When cassiterite (SnO$_{2}$) is calculated with GGA-PBE, the volume is 12.5 Å³ per atom. In the lab, it shows a volume of 11.92 Å³/atom (diffraction).

When ReMoWO$_{9}$ [P3m1] is calculated with rSCAN, the volume is 13.5 Å³ per atom.

We ran PBE+U on Ba2Ni2VF12 [P-1] and found that its volume is 14.0 Å³ per atom.

We ran MACE-MPA-0+D3(BJ) (machine-learned potential) on CdBiO$_{2}$Cl [P2$_{1}$/m] (ε_[001] = +0.5%, uniaxial) and found that its volume is 19.1 Å³ per atom. Experimentally, unstrained CdBiO2Cl (P21/m) has a volume of 18.65 Å³/atom (293 K, diffraction).

We ran vdW-DF-C09 on hexagonal GaP (ε_[11$\bar{2}$0] = -1.2%, uniaxial) and found that its volume is 20.5 Å³ per atom. As measured, unstrained GaP (F-43m) has a volume of 20.24 Å³/atom (diffraction).

We ran GGA-PBEsol on LaRu$_{2}$Cd$_{2}$B [P4/mmm] ((001) biaxial strain, ε = +3%) and found that its volume is 18.5 Å³ per atom.

When Li5NCl2 [R-3m] (+1.5% uniaxial strain along [1-100]) is calculated with GGA-PBEsol, the volume is 13.4 Å³ per atom.

When LiNbO$_{3}$ [C2/m] (ε_[100] = -1.6%, uniaxial) is calculated with GGA-PBEsol, the volume is 11.8 Å³ per atom. Experiment gives unstrained LiNbO3 (R3c) a volume of 10.62 Å³/atom (293 K, diffraction).

We ran r2SCAN meta-GGA on Al2PSb [R3m] and found that its volume is 24.8 Å³ per atom.

We ran PET-MAD-S 1.6 (machine-learned potential) on ordered Cd$_{0.2}$Zn$_{0.8}$S$_{0.8}$Se$_{0.2}$ [R3m] ((0001) biaxial strain, ε = +1.5%) and found that its volume is 21.7 Å³ per atom.

When Cr$_{2}$MoO$_{9}$ [P4/mmm] is calculated with GGA-PBEsol, the volume is 12.3 Å³ per atom.

We ran GGA-PBE on ordered GaP$_{0.75}$Sb$_{0.25}$ [Amm2] and found that its volume is 23.0 Å³ per atom.